1. tetragonal barium yttrium tantalate, Y-site Mg (MgY): r2SCAN with HSE06 band edges number of unpaired spins in charge state 0 1
2. trigonal GST: HSE06 + SOC S<sub>a</sub> (undoped, 600 K) 94 μV/K, S<sub>a</sub> (undoped, 900 K) 51 μV/K, intrinsic Seebeck coefficient along the c axis at 300 K 87 μV/K, intrinsic Seebeck coefficient along the c axis at 900 K 215 μV/K
3. Be<sub>5</sub>Te<sub>3</sub>Se<sub>2</sub> [I-4m2, no. 119]: r2SCAN + SOC intrinsic electron or hole concentration at 900 K 1.2e+14 per cm³
4. Cs-Pt-Hg compound Cs<sub>2</sub>PtHg [P-3m1, no. 164]: DFT-r2SCAN zz component of the Hg electric-field-gradient tensor in its principal axis system -66.1 ×10²¹ V/m², (V<sub>xx</sub> − V<sub>yy</sub>)/V<sub>zz</sub> at the Hg site 0.00, absolute value of eQV_zz/h at the mercury nucleus 619 MHz, highest pure quadrupole resonance frequency of mercury 309 MHz
5. iron gallium sulfide Fe<sub>2</sub>Ga<sub>2</sub>S<sub>5</sub> [P-3m1, no. 164]: r2SCAN+rVV10 theoretical E<sub>gap</sub> 0.6 eV
6. LiLaC<sub>2</sub>O<sub>6</sub> [C2/c, no. 15], at 300 K: DFT-r2SCAN a-axis phonon thermal conductivity κ<sub>ph</sub> 3.4 W m⁻¹ K⁻¹, κ<sub>L</sub> along c 2.5 W m⁻¹ K⁻¹
7. sodium tin nitride NaSnN [P6<sub>3</sub>mc, no. 186]: r2SCAN and r2SCAN+rVV10 (remark: signs depend on the cell's orientation) electronic part of the linear electro-optic coefficient r<sub>33</sub> -1.09 pm/V
8. orthorhombic lanthanum scandate [Pnma, no. 62], on the r2SCAN structure: G0W0@PBE theoretical smallest direct band-gap energy E<sub>g</sub>,dir 6.28 eV [measured: band gap 6.0 eV (onset of optical conductivity)]
9. Ag<sub>3</sub>ClF<sub>3</sub> [P-1, no. 2]: r2SCAN shifted to the HSE06 gap α<sub>dir</sub>(589 nm) 39 per μm
10. TiCoRuSi [F-43m]: r2SCAN + SOC orbital moment per Ru atom (M ∥ c) 0.003 μ_B, Ru orbital magnetic moment (spin quantization axis along a) 0.003 μ_B
11. gallium tin selenide Ga<sub>4</sub>SnSe<sub>7</sub> [Pc, no. 7], on the r2SCAN+rVV10 structure: G0W0 and the Wannier-Mott model, for the lowest exciton, which may be dark or indirect (remark: estimated for the indirect exciton, with the direct one at 3.00 eV, and with the binding by the Wannier–Mott model) theoretical optical energy gap 2.93 eV [measured: band gap 2.55 eV]
12. MgHfIrIn [P4mm]: DFT-r2SCAN total magnetic moment per atom 0.0 μ_B/atom
13. Y2MnInC [P4/mmm]: DFT-r2SCAN Néel point 611 K, mean-field critical temperature 1120 K, spin-wave bandwidth 226 meV
14. Hg<sub>2</sub>Ge<sub>2</sub>AsP<sub>3</sub> [C2, no. 5]: DFT-r2SCAN √⟨u²⟩ per Cartesian component for Hg at 298 K 0.138 Å, √⟨u²⟩ per Cartesian component for Ge at 298 K 0.089 Å, √⟨u²⟩ per Cartesian component for As at 298 K 0.098 Å, √⟨u²⟩ per Cartesian component for P at 298 K 0.096 Å
15. silver cadmium oxide Ag<sub>2</sub>CdO<sub>4</sub> [I4<sub>1</sub>/a, no. 88], Cd interstitial (Cd<sub>i</sub>), in equilibrium with the phases into which the crystal would decompose: r2SCAN with HSE06 band edges (remark: further charges may be stable) defect formation energy at mid-gap 2.43 eV
16. Ba-Pt-In compound Ba<sub>4</sub>Pt<sub>2</sub>In<sub>3</sub> [C2/m, no. 12]: DFT-r2SCAN zz component of the Pt electric-field-gradient tensor in its principal axis system 22.0 ×10²¹ V/m², (V<sub>xx</sub> − V<sub>yy</sub>)/V<sub>zz</sub> at the Pt site 0.11